First-principles data

In3V3N8 [P-6]; PBE; lattice constant a: 8.664 Å; lattice constant c: 3.290 Å; density: 4.732 g/cm³; mean distance to the nearest neighbour: 1.859 Å; shortest distance from V to its first shell of neighbours: 1.730 Å; longest distance from V to its first shell of neighbours: 1.888 Å
Mo2Se8SnW [P-6m2]; GFN1-xTB (tight binding) (remark: doubtful: it relaxed to a cell whose proportions differ from the given one's by over 8%); volume: 19.5 Å³/atom
ordered YSc2.5In0.5N4 [Cmmm], strained +0.75% in shear between [010] and [001]; HSE06; theoretical smallest direct gap: 1.496 eV
Bi2CrS2Te2, sheet, +1.5% in-plane biaxial strain; PBEsol; magnetic moment: 0.57 μB/atom
AlInNSb [Pm]; PBE+D3(BJ); volume: 19.8 Å³/atom
scandium aluminate [R3c], +3% (0001) biaxial strain; PBE; hole mass (harmonic mean over directions): 0.975 m_e; energy relative to the unstrained cell: 24.15 meV/atom; mean in-plane stress, positive in tension: 12.68 GPa
tin ditelluride [Fd-3m], +3% (001) biaxial strain; PBE; density of states within about 0.4 eV of the Fermi level: 0.622 states/eV per atom
potassium tetrafluoroscandate [I-4m2]; r²SCAN; electron effective mass: 2.83 m_e
HfZrPtP [P21/m]; MACE-MPA-0 (machine-learned potential); volume: 17.9 Å³/atom
Ag3Cu2NiAl2 [Amm2]; PET-OMat-S (machine-learned potential); lowest optical phonon at the zone centre (negative if imaginary): 54.65 cm⁻¹
α-quartz SiO2 [P3221], +2% biaxial strain in the (0001) plane; PBEsol (remark: doubtful); lowest optical phonon at the zone centre (negative if imaginary): 107.8 cm⁻¹
ordered WSe1.5Te0.5 [P3m1], P3m1-type order, 24% pairs of dissimilar atoms; PET-OMAD-S+D3(BJ) (machine-learned potential); volume: 19.8 Å³/atom
cubic strontium zirconate [Pm-3m]; WC; volume: 14.1 Å³/atom [lab value: SrZrO3 (Pnma): volume = 13.79 Å³/atom (diffraction)]
GeSi10Sn [Cm], -2% (100) biaxial strain; HSE06@PBE; theoretical smallest direct gap: 1.347 eV
germanium-III, uniaxial strain ∥ [110]: +1.5%, transverse dimensions constant; HSE06 (remark: doubtful: the step to a band edge, which was taken from another method's bands, may not hold here); theoretical smallest direct gap: 0.616 eV
BiFeRu2 [Fm-3m], cell parameters taken from Ru2FeSn; PBE; largest spin moment on one atom: 3.055 μB; Drude plasma energy (mean over directions): 3.999 eV; resistivity times mean free path, ρλ (mean over directions): 13.09 10⁻¹⁶ Ω m²
zinc blende gallium antimonide [F-43m], uniaxial [111] strain of -1.5%; LDA; lowest optical phonon at the zone centre (negative if imaginary): 229.9 cm⁻¹
15R-silicon carbide, +1.2% (0001) biaxial strain; GFN1-xTB (tight binding); electron effective mass: 0.56 m_e [lab value: unstrained SiC (15R, R3m): electron mass = 1 m_e]
Au2Ni3Sn2 [Cm], -1.6% uniaxial strain along [010]; r²SCAN; density of states within about 0.2 eV of the Fermi level: 0.616 states/eV per atom
strontium titanate [R3m]; GW (G0W0@PBE); theoretical band gap: 3.45 eV [lab value: SrTiO3 (perovskite): band gap = 3.2 eV (n-type anode, band-gap light photon energy)]
germanium selenide [Pnma]; PET-OMAD-S (machine-learned potential); volume: 21.8 Å³/atom [lab value: volume = 22.91 Å³/atom (diffraction)]
Al3GdNi [I4mm]; PBEsol; magnetic moment: 1.43 μB/atom
IrCo2 [P-3m1], -2.4% uniaxial strain along [0001]; PBEsol (remark: not the ground state); theoretical band gap: 0.00 eV
Al3La2O9Y [Cmmm], under 3 GPa pressure; PET-OMat-S (machine-learned potential); volume: 10.6 Å³/atom